Sr6PbO8 [Fm-3m] was studied in r2SCAN, where its atomic volume equals 18 A^3/atom. Na2CoGeO4 [Pc] was studied in r2SCAN+U, where its atomic volume equals 13 A^3/atom. As measured, Na2CoGeO4 (Pc) has a volume of 13.38 Å³/atom (diffraction). RhSi [P21/c] was studied in r2SCAN, where its atomic volume equals 13 A^3/atom. In experiments on it, the volume is 13.04 Å³/atom (diffraction). zinc-blende GaBi was studied in r2SCAN+rVV10, where its atomic volume equals 32 A^3/atom. Within r2SCANh, In3AsS2 [Immm] is found to have an atomic volume of 22 A^3/atom. AgCd2InS4 [Cm] was studied in HSE06, where its atomic volume equals 25 A^3/atom. Hf5Sn2N3 [R-3m] was studied in r2SCAN, where its atomic volume equals 16 A^3/atom. KClO2 [Cmcm] was studied in r2SCAN, where its atomic volume equals 18 A^3/atom. Experiment gives it a volume of 18.07 Å³/atom (293 K, diffraction). TaWS4 [Pm] was studied in r2SCAN+rVV10, where its atomic volume equals 19 A^3/atom. rock-salt GeSe [Fm-3m] was studied in r2SCANh, where its atomic volume equals 22 A^3/atom. Experimentally, GeSe (Pnma) has a volume of 22.57 Å³/atom (diffraction). AgCuCdSnSe4 [I-4] was studied in r2SCAN, where its atomic volume equals 26 A^3/atom. GaSe2 [P-1] was studied in HSE06+D3, where its atomic volume equals 24 A^3/atom.